crystal & space group & functional & lattice constant a [Å] & lattice constant b [Å] & lattice constant c [Å] & density [g/cm³] & mean distance to the nearest neighbour [Å] & mean distance from S to its nearest neighbour [Å] & measured \\
\hline
C1 F1 N1 S1 Sn1 & Pnma & r2SCAN+rVV10 & 7.603 & 4.291 & 11.81 & 3.374 & 1.680 & 1.611 & a = 7.594, b = 4.303, c = 11.946 Å (single crystal, 100 K, single-crystal X-ray diffraction, on the paper's own axes) \\